DFT results

ordered ScAl$_{0.5}$Ga$_{1.5}$Sb$_3$ (Cm, monoclinic), under 1.5 GPa pressure by PET-MAD-S 1.6 (machine-learned potential) → volume 25 Å^3/atom
silver bismuth sulfide (R$\bar{3}$m, rhombohedral) by SevenNet-l3i5 (machine-learned potential) → volume 23 Å^3/atom [experimental value: AgBiS2 (P-3m1): volume 22.79 Å³/atom (diffraction)]